## RaTiO₃ (space group #221)
DD-r²SCANH results
computed band gap: 3.28 eV

## zinc-blende ZnSe (space group F-43m), -3% uniaxial strain along [001]
GW (G₀W₀@HSE06) results
computed band gap: 2.85 eV
expt.: unstrained ZnSe (F-43m): band gap = 2.7 eV (bulk)

## GdGeO (space group #12)
hybrid DFT (HSE06) results
computed band gap: 1.40 eV

## LaRhSiN (space group #129)
HISS results
computed band gap: 0.00 eV

## AlGa₂N₃ (space group #44)
r²SCAN0 results
computed band gap: 4.78 eV
expt.: AlGa2N3 (alloy, P63mc): band gap = 4.09 eV (film, photoluminescence peak)

## Cu₂CdGeSeTe₃ (space group #8), +1.5% isotropic strain within the (001) plane
hybrid DFT (HSE06) results
computed band gap: 0.66 eV

## Na₃SeO₄F (space group #215)
B3PW91 results
computed band gap: 6.48 eV

## KTlZn₂F₆ (space group #225)
WC results
computed band gap: 3.96 eV

## SnGeSe₄ (space group #12), -0.75% isotropic strain within the (100) plane
optB88-vdW results
computed band gap: 0.00 eV

## MnP-type PdSi (space group Pnma), -3.6% biaxial strain in the (100) plane
LAK results
computed band gap: 0.00 eV
expt.: unstrained PdSi (B31, Pnma): band gap = 0 eV (a metal, no gap)

## rock-salt calcia (space group #225)
TASK results
computed band gap: 5.25 eV
expt.: band gap = 6.9 eV (direct, optical)

## RbKAg2Se2 (space group P-3m1)
DFT (LDA) results
computed band gap: 0.25 eV

## In₂SnTe₅ (space group #1)
DFT (LDA) results
computed band gap: 0.25 eV

## Sn₃P₄ (space group #215)
mTASK results
computed band gap: 1.55 eV

## SnPtS₄ (space group #164), [11̄00] axis strained uniaxially by +1.5%
r²SCAN+rVV10 results
computed band gap: 0.93 eV

## magnesium germanium nitride (space group #122)
hybrid DFT (HSE06) results
computed band gap: 3.98 eV
expt.: MgGeN2 (Pna21): band gap = 4.28 eV (film, optical transmittance)

## Mg₄SeTe₃ (space group #160), -2.4% biaxial strain parallel to (0001), zero out-of-plane strain
GW (G₀W₀@r²SCAN) results
computed band gap: 3.57 eV

## Ta2MoAlN2 (space group P4/nmm)
PBEsol+DMFT results
computed band gap: 0.00 eV

## Fe₆Ni₃Si₂Ge (space group #44)
DFT (r2SCAN) results
computed band gap: 0.00 eV

## Ni₃In₂Se₂ (space group #166), under 4 GPa pressure
GAM results
computed band gap: 0.00 eV

## Ta₂NbGe₂ (space group #127)
DFT (LDA) results
computed band gap: 0.00 eV

## TlCdBiCl6 (space group P312)
evGW0@PBEsol results
computed band gap: 5.41 eV

## Cs₂NaIrCl₆ (space group #225), [110] axis strained uniaxially by +0.8%
r²SCANh results
computed band gap: 2.82 eV

## LaNi₂Ga (space group #166), with the lattice vectors of LaNi₂Si
DFT (r2SCAN) results
computed band gap: 0.00 eV

## ZnWO4 (space group P2/c), +2.4% uniaxial strain along [001]
evGW0@r²SCAN results
computed band gap: 4.92 eV

## AlGaO₂Cl₂ (space group #25)
HSE06+D3 results
computed band gap: 5.94 eV

## InGa₃P₂Sb₂ (space group #5)
hybrid DFT (HSE06) results
computed band gap: 1.21 eV

## cotunnite (PbCl2) (space group Pnma), at 2 GPa
hybrid DFT (HSE06) results
computed band gap: 4.82 eV
expt.: PbCl2 (Pnma): band gap = 4.86 eV (probably a direct gap, at an unstated temperature, from optical spectra, on microcrystals embedded in NaCl)

## CaScZnGa (space group #216)
hybrid DFT (HSE06) results
computed band gap: 0.00 eV

## V₅Cu (space group #65)
SG4 results
computed band gap: 0.00 eV

## Na₃In₂GaO₆ (space group #162), [0001] axis strained uniaxially by -1%
DD-PBE0 results
computed band gap: 4.92 eV

## rubidium niobate (space group #160)
evGW0@r²SCAN results
computed band gap: 4.40 eV